Y₂ScInN₄ (I4/mmm, No. 139), -1% biaxial strain in the (110) plane
functional: GGA-PBE
calculated smallest direct gap: 0.581 eV

W₄SSe₆Te (Cm, No. 8), -1.5% biaxial strain in the (100) plane
functional: rev-vdW-DF2
cell volume per atom: 20.4 Å3/atom

NaLiTi₄O₈ (F-43m, No. 216)
functional: GGA-PBE
formation energy from the elements: -2.81 eV/atom

ScHf₅ (P-62m, No. 189), at 3 GPa
functional: GGA-PBE
cell volume per atom: 21.9 Å3/atom

fergusonite YNbO4 (C2/c), -2.4% uniaxial strain along [100]
functional: GGA-PBEsol
lattice parameter a: 6.828 Å
b-axis lattice constant: 10.96 Å
lattice constant c: 5.026 Å
crystal density: 5.676 g/cm3
mean nearest-neighbor separation: 1.951 Å
shortest O–neighbor distance in the first coordination shell: 1.852 Å
measured: YNbO4 (C2/c): a = 7.645, b = 10.999, c = 5.317 Å (structure refinement by Weitzel & Schröcke, on the paper's own axes); unstrained YNbO4 (C2/c): density = 5.52 g/cm³

Mn (Fm-3m)
functional: PET-OMat-S (machine-learned potential)
polycrystalline P-wave velocity: 4.367 km s⁻¹
transverse sound velocity vt of the polycrystalline aggregate: 2.720 km s⁻¹
elastic Debye temperature θD: 399.1 K
measured: Mn (A12, I-43m): longitudinal speed of sound = 5560 m/s, or 5.56 km/s, transverse speed of sound = 3280 m/s; Mn (I-43m): Debye temperature = 418 K

Sr₂HfZrO₆ (P4/mmm, No. 123)
functional: GGA-PBEsol
calculated bandgap: 3.44 eV

Ta₂O₅ (Cmmm, No. 65), -0.8% biaxial strain in the (001) plane
functional: GGA-PBE
calculated smallest direct gap: 2.871 eV
measured: unstrained Ta2O5 (Amm2): band gap = 4.0 eV (powder, diffuse reflectance)